PBEsol gives Pd4GeV in No. 187 a magnetic moment per atom of 0.29 μB per atom.
PBEsol gives Sr2AuP in No. 63 a formation energy of -0.78 eV/atom.
MACE-MPA-0 (machine-learned potential) gives cubic Laves phase HfZn2 a bulk modulus K of 106 GPa.
PBE predicts that Zr2Ti2Fe5Ni3 in No. 194 has a V/N of 13.5 A^3/atom.
MACE-MPA-0 (machine-learned potential) gives Pd3Sn in Pmmn a V/N of 16.5 A^3/atom. As measured, Pd3Sn (Pm-3m) has a volume of 15.61 Å³/atom (diffraction).
r2SCAN gives Ta2S5 in Cmmm (at 3 GPa) a V/N of 23.6 A^3/atom.
r2SCAN gives Ag2CuAl9 in No. 123 (+2.4% biaxial (001) strain at constant perpendicular cell length) an average DOS within approximately ±0.4 eV of the Fermi level of 0.344 states/eV per atom and an average in-plane stress (tensile positive) of 4.829 GPa.
PBEsol gives Si2GeO6 in No. 21 (+3% biaxial strain parallel to (001)) (remark: doubtful) a harmonic mean of the directional hole effective masses of 2.668 m_0.